Task: estimate the r²SCAN result for CsVO3 [Pbcm].
Answer: shear modulus 13 GPa and Young's modulus 34 GPa

Q: What does r²SCAN give for Ti3TcZn [I4mm] (spin-orbit: if heavy)?
A: The logarithmic mean energy of the phonons that couple in r2SCAN, with any correction for spin-orbit coupling is 19.7 meV, the London penetration depth without defects in r2SCAN, with any correction for spin-orbit coupling is 70 nm, the coherence length without defects in r2SCAN, with any correction for spin-orbit coupling is 135 nm, the spread of the superconducting gap over the Fermi surface in r2SCAN, with any correction for spin-orbit coupling is 43 % and the product of λ and the phonons' mean square energy in r2SCAN, with any correction for spin-orbit coupling is 279 meV².

Task: estimate the r²SCAN result for HfGeO4 [No. 141].
Answer: bulk modulus 222 GPa
When HfGeO4 (I41/a) is measured, the bulk modulus is 242 GPa (high-pressure angle-dispersive powder X-ray diffraction).

Task: estimate the r2SCANh result for K2CdGeSe4 [No. 121].
Answer: formation energy -0.99 eV per atom